{"compound": "InAl2PAs2", "space_group": "I-4m2", "system": "-0.75% biaxial strain in the (001) plane", "method": "B3LYP", "calculated VBM–CBM gap [eV]": 2.5}
{"compound": "AlGaN2", "space_group": "R-3m", "method": "HSE", "calculated VBM–CBM gap [eV]": 3.7}
{"compound": "B2NP", "space_group": "P-4m2", "system": "+1.5% uniaxial strain along [001]", "method": "GGA-PBE", "calculated VBM–CBM gap [eV]": 0.5}
{"compound": "Cu3Au-type Pd3Sn", "method": "HSE03", "calculated VBM–CBM gap [eV]": 0.0}
{"compound": "theta-TaN", "space_group": "P-6m2", "method": "LDA", "calculated VBM–CBM gap [eV]": 0.0, "observed": "TaN (ε, hexagonal B35): band gap = 0 eV (a metal, no gap)"}
{"compound": "ScPt2", "space_group": "Fd-3m", "method": "LDA", "calculated VBM–CBM gap [eV]": 0.0, "observed": "band gap = 0 eV (Laves, a metal, no gap)"}
{"compound": "B4 ZnO", "method": "PBE0@PBE", "calculated VBM–CBM gap [eV]": 3.3, "observed": "band gap = 3.4 eV"}
{"compound": "cubic RuSe2", "system": "at 4.5 GPa", "method": "HSE06@PBE", "calculated VBM–CBM gap [eV]": 0.9, "observed": "RuSe2 (Pa-3) at ambient pressure: band gap = 0.9 eV"}
{"compound": "antifluorite Li2Te", "system": "at 4.5 GPa", "method": "HSE", "calculated VBM–CBM gap [eV]": 3.2}
{"compound": "GaAlPSb", "space_group": "Pmm2", "system": "-1.2% uniaxial strain along [010]", "method": "GGA-PBE", "calculated VBM–CBM gap [eV]": 0.2}
{"compound": "nickeline (NiAs)", "system": "+2% biaxial strain in the (11-20) plane", "method": "LDA (VWN)", "calculated VBM–CBM gap [eV]": 0.0, "observed": "unstrained NiAs (niccolite, P63/mmc): band gap = 0 eV (metallic, no gap)"}
{"compound": "LiBeSb", "space_group": "P4/nmm", "method": "GW (G₀W₀@PBE)", "calculated VBM–CBM gap [eV]": 1.1}